{"formula": "HI3O9Sr", "sg": "P2_1/c", "xc": "vdW-DF-cx", "calculated E_g (direct) [eV]": 3.02}
{"formula": "InRbS2", "sg": "C2/c", "xc": "HSEsol", "calculated E_g (direct) [eV]": 3.23}
{"formula": "Ag2O2Pd", "sg": "Immm", "xc": "r2SCAN+rVV10", "energy of cohesion [eV per atom]": 3.64}
{"formula": "SeO2", "sg": "P42/mbc", "lab value": "formation enthalpy -225.4 kJ/mol (298 K)", "xc": "HSEsol", "enthalpy of formation [eV per atom]": -0.7}
{"formula": "gamma-Ge3N4", "sg": "Fd-3m", "lab value": "shear modulus 141 GPa (γ, spinel, nanoindentation)", "xc": "PBE0", "isotropic modulus of rigidity [GPa]": 186, "isotropic modulus of elasticity E [GPa]": 451, "polycrystalline Poisson's ratio ν": 0.212, "c11 [GPa]": 421, "c12 [GPa]": 180, "c13 [GPa]": 180}
{"formula": "tetragonal F2Mg", "lab value": "volume 10.87 Å³/atom (diffraction)", "xc": "GGA-PBEsol", "mean atomic volume [Å³/atom]": 11}
{"formula": "CdCr2Se4 spinel", "xc": "B3LYP", "spin moment per Cr atom [μB]": 3.03}
{"formula": "FeKO2", "sg": "Pbca", "xc": "r2SCAN+D4", "remark": "in its own antiferromagnetic order", "magnetic moment [μ_B/atom]": 0.0}
{"formula": "zinc-blende BP", "sg": "F-43m", "lab value": "shear modulus 136 GPa, Young's modulus 324 GPa, Poisson's ratio 0.19, C11 354 GPa (single crystal, picosecond interferometry at room temperature), C12 100 GPa (293 K)", "xc": "r2SCANh", "isotropic modulus of rigidity [GPa]": 177, "isotropic modulus of elasticity E [GPa]": 396, "polycrystalline Poisson's ratio ν": 0.117, "c11 [GPa]": 368, "c12 [GPa]": 74.9, "c13 [GPa]": 74.9}
{"formula": "MnNi", "sg": "P4/mmm", "lab value": "volume 11.89 Å³/atom (diffraction)", "xc": "MS2", "mean atomic volume [Å³/atom]": 12}
{"formula": "pyrite-type NiSe2", "sg": "Pa-3", "xc": "r²SCAN", "spin moment per Ni atom [μB]": 1.23}
{"formula": "RTP (O5PRbTi)", "xc": "HSE06+D3", "c33 [GPa]": 181, "c44 [GPa]": 59.1, "c66 [GPa]": 49.8}
{"formula": "olivine-type Al2BeO4", "lab value": "formation enthalpy -2301 kJ/mol (298 K, Kubaschewski's thermochemical tables)", "xc": "BEEF-vdW", "enthalpy of formation [eV per atom]": -3.0}
{"formula": "Cr2SiO4", "sg": "Fddd", "xc": "PBE+D3", "remark": "D3 may have made this false", "enthalpy of formation [eV per atom]": -2.0}
{"formula": "famatinite-type Cu3SbSe4", "lab value": "band gap 0.31 eV", "xc": "PBE0", "calculated E_g (direct) [eV]": 0.89}
{"formula": "bowieite (Rh2S3)", "case": "using the r²SCAN-relaxed structure", "lab value": "band gap 0.8 eV (orthorhombic, thermal gap)", "xc": "HSE06 with spin-orbit coupling", "calculated E_g [eV]": 1.1}
{"formula": "Te3Tl2", "sg": "Cc", "lab value": "Te3Tl2 (C2/c): formation enthalpy -90.2 kJ/mol (at 298 K, by electromotive force measurements)", "xc": "OFR2", "enthalpy of formation [eV per atom]": -0.2}
{"formula": "Ba2InSbSe5", "sg": "Cmc21", "lab value": "band gap 1.92 eV (powder)", "xc": "rVV10", "calculated E_g [eV]": 0.7}
{"formula": "filled skutterudite CeOs4P12", "xc": "RPBE", "spin moment per Ce atom [μB]": 0.00}
{"formula": "PrAlO3", "sg": "R-3c", "lab value": "volume 10.78 Å³/atom (diffraction)", "xc": "r2SCAN, at 300 K with vibrations", "mean atomic volume [Å³/atom]": 11}
{"formula": "wolframite-type MgWO4", "sg": "P2/c", "lab value": "formation enthalpy -366.3 kcal/mol (298 K)", "xc": "r2SCAN+rVV10", "enthalpy of formation [eV per atom]": -2.7}
{"formula": "spinel ZnFe2O4", "sg": "Fd-3m", "lab value": "shear modulus 62.5 GPa (single crystal, Hill average of ultrasonic elastic constants of Watanabe et al.), C11 250.5 GPa (ultrasonic phase comparison), C12 148.4 GPa (ultrasonic phase comparison)", "xc": "r2SCAN+rVV10", "isotropic modulus of rigidity [GPa]": 69.8, "isotropic modulus of elasticity E [GPa]": 186, "polycrystalline Poisson's ratio ν": 0.334, "c11 [GPa]": 252, "c12 [GPa]": 156, "c13 [GPa]": 156}
{"formula": "Pb", "sg": "Fm-3m", "lab value": "volume 30.32 Å³/atom (diffraction)", "xc": "HSE06+D3", "mean atomic volume [Å³/atom]": 29}
{"formula": "fluorite CdF2", "sg": "Fm-3m", "lab value": "a = 5.41 Å (CaF2 type)", "xc": "SCAN", "lattice parameter a [angstrom]": 5.382}
{"formula": "trippkeite (As2CuO4)", "xc": "optB86b-vdW", "c33 [GPa]": 142, "c44 [GPa]": 7.6, "c66 [GPa]": 24.3}
{"formula": "rock-salt TaC", "sg": "Fm-3m", "lab value": "C44 153 GPa (B1, single crystal, ultrasonics)", "xc": "LAK", "c33 [GPa]": 745, "c44 [GPa]": 194, "c66 [GPa]": 194}
{"formula": "Ru2VSi", "sg": "Fm-3m", "case": "on the r2SCAN structure", "xc": "RPA", "enthalpy of formation [eV per atom]": -0.6}
{"formula": "CaO5Te2", "sg": "P2_1/c", "xc": "GGA-PBE", "lattice parameter a [angstrom]": 9.673, "b-axis lattice constant [angstrom]": 5.878, "lattice parameter c [angstrom]": 11.195, "∠(a, c) [degrees]": 114.08}
{"formula": "ClO12P3Pb5", "sg": "P6_3/m", "lab value": "a = 9.998, c = 7.344 Å (diffraction)", "xc": "r2SCAN+D3", "lattice parameter a [angstrom]": 9.975, "lattice parameter c [angstrom]": 7.285}
{"formula": "Cu3K3S7Th2", "sg": "Cmcm", "xc": "HSE", "lattice parameter a [angstrom]": 4.076, "b-axis lattice constant [angstrom]": 14.309, "lattice parameter c [angstrom]": 24.705}
{"formula": "orthorhombic Ba2SiO4", "sg": "Pnma", "xc": "HSE06+D3", "calculated E_g (direct) [eV]": 6.55}
{"formula": "ISbTe", "sg": "C2/m", "case": "after r2SCAN+rVV10 structural relaxation", "lab value": "ISbTe (phase not stated): optical gap 1.28 eV (in the basal plane, E perpendicular to c)", "xc": "G0W0@HSE06", "calculated E_g [eV]": 1.5}